DFT results

Compound & Symmetry & System & Functional & Remark & Result & experiment \\
\hline
HfNb2N3 & I4/mmm & - & LAK & - & density of states N(E) averaged over approximately EF ± 0.2 eV 0.276 states/eV per atom & - \\
tetragonal WMoO6 & P4/n & - & PW91 & doubtful: it includes the strain energy of another functional's geometry & formation energy per atom -2.1 eV/atom & - \\
orthorhombic PdPt2Te3 & Cmc21 & - & PBE & - & formation energy per atom -0.3 eV/atom & - \\
hexagonal WS2 & P63/mmc & at a pressure of 3 GPa & GFN1-xTB (tight binding) & - & mean atomic volume 16 A^3/atom & WS2 (P63/mmc) at ambient pressure: volume 17.68 Å³/atom (diffraction) \\
InNbS4 & - & 2D form & LDA & - & ionisation energy 6.3 eV & - \\
fcc Co & - & uniaxially strained by +0.5% along [111] & r²SCAN & - & total magnetic moment per atom 1.9 μB/atom & unstrained Co (fcc, Fm-3m): saturation moment per atom 1.7 μB (approximate value) \\
orthorhombic W2Nb3 & Fmmm & - & PBEsol & - & frequency of the lowest Γ-point optical mode (negative values denote imaginary frequencies) 73.15 cm⁻¹ & - \\
Sr2ZrTiO6 & P4mm & - & PBEsol & - & formation energy per atom -3.3 eV/atom & - \\